According to HSE06, K2MgC2O6 (space group R-3m) has a theoretical smallest valence-to-conduction band gap at the same k-point of 6.080 eV.

At the r²SCAN0 level, β-beryllium monoxide (uniaxially strained by +1% along [001], zero transverse strain) shows a theoretical smallest valence-to-conduction band gap at the same k-point of 10.29 eV. As measured, unstrained BeO (wurtzite, P63mc) has a band gap of 10.6 eV.

According to r²SCAN+rVV10, monoclinic Sn2Pb2S2TeSe (space group Pm, no. 6) (-1.2% axial strain in the [100] direction) has a theoretical smallest valence-to-conduction band gap at the same k-point of 0.970 eV.

At the WC level, stannite CuZn2InS4 (space group I-42m, no. 121) (+0.8% axial strain in the [110] direction) shows a theoretical smallest valence-to-conduction band gap at the same k-point of 0.645 eV.

According to HSEsol, trigonal In2AlN3 (space group P-3m1, no. 164) (+0.8% equibiaxial strain in (0001)) has a theoretical smallest valence-to-conduction band gap at the same k-point of 2.180 eV.

At the r2SCAN level, monoclinic K2TiCl2I4 (space group C2/m, no. 12) (constrained to the K2HfCl2I4 lattice) shows a theoretical smallest valence-to-conduction band gap at the same k-point of 1.065 eV.

At the HSE06 level, tetragonal MgCdO2 (space group I-42d, no. 122) shows a theoretical smallest valence-to-conduction band gap at the same k-point of 2.663 eV and a direction-averaged hole mass m_h (harmonic mean) of 1.250 m_0.

At the HSE06 level, Mg2HgZn2Se5 (space group R3m) (+3% uniaxial strain along [11-20], other dimensions held) shows a theoretical smallest valence-to-conduction band gap at the same k-point of 1.361 eV, a strain energy of 5.868 meV/atom and a uniaxial stress (tension positive) of 2.393 GPa.